DFT results

Formula & Space group & System & Functional & Result & expt. \\
\hline
Mg1 O2 Sn1 & Imma, orthorhombic & +1.5% strain along [010], no Poisson relaxation & SevenNet-l3i5+D3(BJ) (machine-learned potential) & strain energy per atom 2.194 meV per atom; uniaxial normal stress (compression negative) 2.796 GPa & - \\
rock-salt ZnO & Fm-3m & - & vdW-DF-cx & volume 9.8 A^3/atom & ZnO (P63mc): volume 11.90 Å³/atom (298 K, diffraction) \\
Ge1 Si7 & Cm, monoclinic & +1.2% isotropic strain within the (001) plane & PBEsol & volume 20.8 A^3/atom & - \\
Ge3 Mn2 Ni2 Sc4 & Cmcm, orthorhombic & - & PBE & net spin moment 0.44 Bohr magnetons per atom & - \\